Computed values

Crystal	Space group	System	Theory	Remark	Result	experimental value
Mo$_{6}$PtAl	Pm$\bar{3}$	-0.8% biaxial strain in the (110) plane	DFT-PBEsol	-	density 11.07 g/cm³; mean distance to the nearest neighbour 2.504 Å; shortest distance from Al to its first shell of neighbours 2.737 Å; longest distance from Al to its first shell of neighbours 2.766 Å; strain normal to the (110) plane 0.686 %	-
α-BiB$_{3}$O$_{6}$	C2	-	DFT-PBEsol	doubtful	lattice constant a 7.019 Å; lattice constant b 5.211 Å	a = 7.12, b = 4.995, c = 6.508 Å (four-circle X-ray diffraction, on the paper's own axes)
Cu3Au-type PdCu$_{3}$	-	+1% biaxial strain in the (001) plane	DFT-PBEsol	doubtful	mean Fermi velocity 6.961 10⁵ m/s	-
Sr$_{2}$HfTiO$_{6}$	Amm2	-3% uniaxial strain along [010]	DFT-PBE	-	lattice constant a 8.055 Å; lattice constant b 5.592 Å; lattice constant c 5.870 Å; density 6.249 g/cm³; mean distance to the nearest neighbour 2.088 Å; shortest distance from O to its first shell of neighbours 1.855 Å	-
SnGe$_{5}$S$_{3}$Se$_{3}$	-	2D slab	PBE+SOC	doubtful: the k-points may have missed a band edge, or a crossing of bands	electron affinity 3.3 eV	-
Sc$_{3}$Ga$_{2}$N$_{5}$	C2/m	-	DFT-PBEsol	-	mean distance from the Ga site to its 6 nearest neighbours 2.169 Å	-
Li2MgNiF7	Imma	-	PBE+U	-	largest spin moment on one atom 2.340 μB	-
MgZnSi$_{2}$O$_{6}$	R3	at 6 GPa	DFT-PBE	-	computed band gap 5.1 eV	-
LiMg7	P-6m2	-0.5% biaxial strain in the (0001) plane	MEAM (force field)	-	volume 23 Å³/atom	-
cubic HfO2	Fm-3m	-	DFT-PBE	-	electron effective mass 0.82 m_e	-
GeBi$_{2}$Sb$_{2}$Te$_{7}$	P$\bar{3}$m1	-	DFT (LDA)	-	volume 31 Å³/atom	-
Ta2O4S	C2/m	at 6 GPa	DFT-PBEsol	-	lattice constant a 8.350 Å; lattice constant b 7.333 Å; lattice constant c 5.722 Å; density 5.515 g/cm³; mean distance to the nearest neighbour 1.936 Å; shortest distance from O to its first shell of neighbours 1.836 Å	-